the lead tin sulfide PbSnS2 (space group No. 11) was studied in r2SCAN+rVV10, where its E_form equals -0.58 eV atom⁻¹. Within PBE, BaP2O6 (space group P-31m) is found to have a magnetic moment per atom of 0.00 μB per atom. Within r2SCANh, the lithium gold chloride LiAuCl2 (space group No. 135) is found to have an E_form of -1.16 eV atom⁻¹. NbBeBO (space group No. 8) was studied in PBE, where its E_form equals -1.28 eV atom⁻¹. Within r2SCAN+U, the lutetium manganese oxide Lu2Mn6O9 (space group No. 36) is found to have a theoretical bandgap of 2.20 eV. the europium magnesium tungsten oxide Eu2MgWO6 (space group No. 14) was studied in PBE, where its volume per atom equals 12.5 Å³ per atom. SrNi5GeP2 (space group No. 63) was studied in r²SCAN, where its volume per atom equals 13.9 Å³ per atom. Bi3Ga2Te3Br9 (space group No. 8) was studied in r2SCAN+D4, where its calculated density equals 5.05 g cm⁻³ and its E_compound − E_competing phases equals 20 meV/atom. As2O3 (space group No. 160) was studied in rev-vdW-DF2, where its magnetic moment per atom equals 0.00 μB per atom. Within HSE06, the sodium copper selenide NaCuSe (space group No. 216) is found to have a theoretical minimum vertical gap between the valence and conduction bands of 1.23 eV and a calculated density of 4.53 g cm⁻³. Within r2SCAN+U, the lead nickel palladium fluoride PbNiPdF6 (space group No. 4) is found to have a calculated density of 6.02 g cm⁻³. Within r²SCAN, CsTaS3 (space group Pna21) is found to have a theoretical bandgap of 1.34 eV. Within PBEsol against the same mixture, Heusler LiPd2Si (compare: mixture) is found to have a ΔE vs. competing-phase mixture (PBEsol) of -32 meV/atom. Within r2SCAN+rVV10, the rubidium antimonide RbSb (space group No. 14) is found to have an energy released on O2 uptake of 5.67 eV per molecule and a first-step O2 uptake by mass of 6.4 %. Within r²SCAN, the calcium manganese antimonide CaMn2Sb2 (space group No. 164) is found to have a largest atom-resolved magnetic moment of 4.24 Bohr magnetons, a net magnetization of 0.00 T and an energy of the lowest non-ferromagnetic order relative to the ferromagnetic state of -235 meV per magnetic atom. Experiment gives it an ordered moment of 3.46 μB (for Mn, neutron diffraction). intermetallic LuFeAl2 (space group No. 63) was studied in r²SCAN, where its calculated density equals 6.78 g cm⁻³, its E_compound − E_competing phases equals 90 meV/atom, its E_coh equals 4.37 eV atom⁻¹ and its D(EF) equals 0.55 per eV per atom.